DFT results

Experimentally, Co (hcp, P63/mmc) has a work function of 5.1 eV ((0001) face, 300 K, photoemission). When the dhcp Co (0001) surface (thickness t = 4.0 Å) is calculated with PBE, the work function Φ is 5.02 eV.

We ran LDA on the rock-salt PbTe (001) surface (Fm3̄m, #225) (thickness t = 12.9 Å) and found that its surface energy γ is 0.28 J/m2.

We ran r2SCAN on the ordered HgSe₀.₈Te₀.₂ (100) surface (I4̄m2, #119) (thickness t = 4.4 Å) and found that its surface energy γ is 0.14 J/m2.

We ran HSE06 on the KMgNiO₆I (112̄0) surface (P312, #149) (thickness t = 10.4 Å) and found that its ionization potential is 7.13 eV.

When the (010) surface of FeCoNi (Imm2) (5.3 Å film) is calculated with PBEsol, the work function Φ is 4.79 eV.

When the FeCoPd (110) surface (I4mm, #107) (thickness t = 5.8 Å) is calculated with PBEsol, the average nearest-neighbour interatomic distance is 2.421 Å, the separation of the film's two opposite outermost atomic planes is 3.946 Å and the closest atom–atom distance is 2.296 Å.

When SnGeO4 (Pmmm) is calculated with MACE-MPA-0 (machine-learned potential), the formation energy from the elements is -1.73 eV per atom.

We ran PBE on the point defect V_Cr⁰ in CrTaO₄ (Cmmm, #65) (-3% biaxial strain in the (001) plane ({001} in the parent tetragonal cell), 24-atom supercell, referenced to the pure elements) and found that its formation energy E_f is 4.74 eV.

When the point defect Be_Ge⁰ (site 2 of 2) in BeGeAsP (Pm, #6) (supercell size: 32 atoms, reference: pure elements) is calculated with rSCAN (remark: doubtful: it includes the strain energy of another functional's geometry), the formation energy E_f is 0.44 eV.

When the point defect Hᵢ⁰ in ordered Sn₀.₁Si₀.₄Ge₀.₅ (I4̄, #82) (40-atom supercell) is calculated with PBEsol, the maximum host-atom displacement is 0.503 Å.

When Mg3SeTe2 (Immm) is calculated with PET-MAD-S 1.6 (machine-learned potential), the volume per atom is 24.4 Å³ per atom.

We ran PBEsol on GaAl4As5 (Imm2) and found that its compression modulus is 72 GPa.

We ran HSEsol on HfPtSi (Pnma) and found that its theoretical electronic band gap is 0.00 eV.

We ran MACE-MPA-0+D3(BJ) (machine-learned potential) on the point defect V_Te⁰ in SbInSe₂Te (R3m, #160) (supercell size: 35 atoms, reference: pure elements) and found that its formation energy E_f is 0.80 eV.

We ran AM05 on the point defect Bi_Zn in MgZn₂Te₃ (Imm2, #44) (sublattice concentration 1/10) and found that its theoretical largest energy gap near the Fermi level is 0.849 eV and its theoretical ε(lowest unoccupied) − ε(highest occupied) is 0.344 eV.

When the (0001) surface of 4H-Ge (P63/mmc) (13.3 Å film, hydrogen-capped) is calculated with PBE, the ionization potential is 4.41 eV.

When the point defect P_Te in a sheet of WTe₂ (sublattice concentration 1/24) is calculated with PBEsol (remark: doubtful), the substitution energy E_sub is 0.50 eV.

When the VMoN₂ (101̄0) surface (P6₃/mmc, #194) (thickness t = 7.3 Å) is calculated with PET-OMat-S (machine-learned potential), the surface energy γ is 2.30 J/m2.

We ran r2SCAN+D3(BJ) on a sheet of HfTiS₂Se₂ (P2/m, #10) (2 layers thick) and found that its ionization potential is 5.78 eV.

When the CdCl₂ (001) surface (Pnnm, #58) (thickness t = 5.8 Å) is calculated with r2SCAN, the average nearest-neighbour interatomic distance is 2.457 Å, the separation of the film's two opposite outermost atomic planes is 4.191 Å and the closest atom–atom distance is 2.439 Å.

We ran PET-OMAD-S (machine-learned potential) on ordered Mo₀.₅W₀.₅O₃ (P4mm, #99) and found that its volume per atom is 13.9 Å³ per atom.

When the NaHg (001) surface (Cmcm, #63) (thickness t = 8.0 Å) is calculated with PET-OMat-S (machine-learned potential), the surface energy γ is 0.25 J/m2.

We ran PET-OMat-S (machine-learned potential) on AuCuSb (Pmm2, #25) and found that its volume per atom is 19.1 Å³ per atom.

Experiment gives undoped Ba2ZrTiO6 (alloy, Pm-3m) a band gap of 3.3 eV (diffuse reflectance). We ran r2SCAN on the point defect V_Ba⁰ in Ba₂ZrTiO₆ (Fm3̄m, #225) (40-atom supercell) (remark: doubtful: the moment doesn't fit the electron count, so bands are partly filled on this k-mesh) and found that its theoretical largest energy gap near the Fermi level is 2.931 eV and its theoretical ε(lowest unoccupied) − ε(highest occupied) is 0.000 eV.

When Ge substituting for P in Cs2TiPS (P2/m) (1 in 5) is calculated with PBEsol (remark: doubtful: it includes the strain energy of another functional's geometry), the substitution energy E_sub is 0.87 eV.

We ran r2SCAN on the point defect V_As⁰ (next to 1 Ga and 3 In) in InGaPAs (Cm, #8) (supercell size: 36 atoms, reference: pure elements) (remark: doubtful: it includes the strain energy of another functional's geometry) and found that its formation energy E_f is 2.88 eV.

When the point defect Hᵢ⁰ in Sc₂In₂AlN₅ (R3m, #160) (supercell size: 40 atoms, reference: pure elements) is calculated with PBE (remark: doubtful: it includes the strain energy of another functional's geometry), the formation energy E_f is 2.30 eV.

We ran PBEsol on a (100) film of BaIn₄ (about 7 Å thick, with aluminum in place of the outermost indium) and found that its theoretical electronic band gap is 0.00 eV.

We ran PBEsol on Y₂Sc₃Al₂InN₈ (Pmm2, #25) and found that its theoretical electronic band gap is 0.65 eV.

When ordered AlSe₀.₅S₀.₅ (R3m, #160) is calculated with PBE+D3(BJ), the cell parameter a is 3.638 Å and the c is 23.95 Å.

When the ScVGe₄ (110) surface (F222, #22) (thickness t = 6.5 Å) is calculated with PBEsol, the surface energy γ is 1.39 J/m2.

When ordered AlP₀.₆Sb₀.₄ (C2, #5) is calculated with MACE-MPA-0 (machine-learned potential), the volume per atom is 23.8 Å³ per atom.